Computed values

compound; space group; case; method; B0 [GPa]; observed
InPt₄Sc₃; R3̄m; -; r2SCAN meta-GGA; 146; -
Mo₂VC₂; Cmc2₁; -; r2SCAN meta-GGA; 284; -
Be₃CuCo₂; P4/mmm; spin polarisation off; r2SCAN meta-GGA; 189; -
chromium nitride; P6₃/mmc; -; DFT (PBE); 355; CrN (Pnma): bulk modulus = 243 GPa (zero-pressure modulus from compression)
BC₂N; R3m; -; r2SCAN meta-GGA; 408; BC2N (cubic): bulk modulus = 282 GPa
FeCoSe₄; P2/m; spin polarisation off; r2SCAN meta-GGA; 121; -
MoO3; P31m; -; r2SCAN+rVV10; 100; -
NaYHg4O4; C2/c; -; r2SCAN meta-GGA; 46; -
BiNaKAs; P2₁/c; -; r2SCAN+rVV10; 18; -
SnSrP; P4/nmm; -; r2SCAN meta-GGA; 45; -
MgIr4Zn3; P4/mmm; -; r2SCAN meta-GGA; 209; -
Pt₅Gd₃Se; I4/mmm; -; r2SCAN meta-GGA; 119; -